Compound & Space group & expt. & Method & Mean atomic volume [Å3/atom] \\
\hline
Ti2CeO6 & #162 & Ti2CeO6 (C2/c): volume = 12.28 Å³/atom (diffraction) & HSE & 11.9 \\
Sn2CuAuAg7 & #8 & - & PET-OMat-S (machine-learned potential) & 18.4 \\
ordered Mg0.4Cd0.6Te & #119 & - & GGA-PBEsol & 33.8 \\
ZnNi8Ir2 & #12 & - & r²SCAN & 11.4 \\
U3LaAs4 & #221 & - & SevenNet-0 (machine-learned potential) & 25.5 \\
CdZn2STe2 & Cm & - & HSE & 27.7 \\
Al3InN2As2 & #156 & - & GGA-PBEsol & 17.4 \\
Y3NbRu4 & P4/mmm & - & GGA-PBEsol & 18.0 \\
hexagonal perovskite barium nickelate & - & volume = 13.20 Å³/atom (diffraction) & r2SCAN+rVV10 & 13.0 \\
HfCoSi & Pnma & - & r2SCAN+rVV10 & 14.1 \\
W3V3Nb2 & #65 & - & r2SCAN+SOC & 15.4 \\
YHBrI & #160 & - & r2SCAN+D3(BJ) & 24.4 \\
UCrO4 & P21/c & UCrO4 (Pbcn): volume = 12.09 Å³/atom (diffraction) & GGA-PBEsol & 12.2 \\
Sn2PbCs2Te4 & #12 & - & GGA-PBEsol & 38.5 \\
MgTiCuIn & P4mm & - & r2SCAN+rVV10 & 17.3 \\
stishovite (SiO2) & P42/mnm & volume = 7.75 Å³/atom (diffraction) & LDA+U & 7.7 \\